First-principles data

When orthorhombic KLaZr₂O₆ (space group Amm2) is calculated with DFT (LDA) (remark: doubtful), the conduction-band effective mass is 0.71 m₀.
When HfZrGeSiO8 (space group I-4) (+0.8% biaxial strain in the (001) plane) is calculated with PET-MAD-S 1.6+D3(BJ) (machine-learned potential), the volume is 10.1 Å³ per atom.
We ran Stillinger-Weber (force field) on wurtzite ZnS (space group P6₃mc) (ε_biax = -3.6% in the (11-20) plane) and found that its volume is 19.2 Å³ per atom. In the lab, unstrained ZnS (P63mc) shows a volume of 19.81 Å³/atom (diffraction).
When monoclinic ZrVSe₄ (space group Pc) (ε_biax = -3.6% in the (001) plane) is calculated with DFT-PBEsol, the magnetization M is 0.18 μB per atom.
When L10 NiPt is calculated with DFT-r2SCAN, the magnetization M is 0.62 μB per atom. Experimentally, NiPt (disordered, Fm-3m) has a saturation moment per atom of 0.25 μB (disordered, vibrating sample magnetometer).
We ran RPBE+D3 on tetragonal AgCuBr₂ (space group P-4m2) and found that its calculated min. direct gap is 0.860 eV.
We ran DFT-r2SCAN on trigonal ordered Mg₀.₂₅Cd₀.₅Zn₀.₂₅S (space group P3m1) and found that its volume is 23.2 Å³ per atom.
We ran DFT-PBEsol on orthorhombic VW₂CN₂ (space group Amm2) and found that its a is 2.780 Å, its length of lattice vector b is 2.842 Å, its length of lattice vector c is 14.66 Å, its crystal density is 13.15 g/cm3 and its avg. NN distance rNN is 2.133 Å.